Calculated properties

According to PET-OMAD-S (machine-learned potential), Y4PdAuPb2 [P-1] (2 + 2 superlattice) has a volume of 25.2 Å³ per atom.
At the optB86b-vdW level, IrRuTi2 [Fm-3m, No. 225] (remark: doubtful: it includes the strain energy of another functional's geometry) shows an energy of formation of -0.79 eV per atom.
At the PBEsol+U+SOC level, a two-dimensional (2D) nanosheet of F2NpO2 (two layers, parallel, O over F) shows a net moment of 0.20 μB per atom.
At the GGA-PBEsol level, TaMoIr4Co2 [C2] (2 + 2 superlattice) shows a density of states within about 0.4 eV of the Fermi level of 0.674 states/eV per atom.
At the DFT-LDA level, AuLi2Sb [F-43m, No. 216] shows a volume of 16.9 Å³ per atom. As measured, it has a volume of 16.71 Å³/atom (diffraction).
At the HSE level, Ba2BiH2Mg2Sb [P4mm, No. 99] (1 + 1 superlattice) shows a mean electron mass of 0.32 electron masses.
According to SevenNet-l3i5 (machine-learned potential), Zr2FeZn [P4/mmm] (remark: doubtful: it relaxed to a cell whose proportions differ from the given one's by over 8%) has an elastic constant C11 of 179.1 GPa, an elastic constant C12 of 110.4 GPa, an elastic constant C13 of 119.9 GPa, an elastic constant C33 of 160.4 GPa and an elastic constant C44 of -18.77 GPa.
At the CHGNet 0.3.0 (machine-learned potential) level, Sc2VPO8 [I-4m2] (1 + 1 superlattice) shows a bulk modulus of 159 GPa.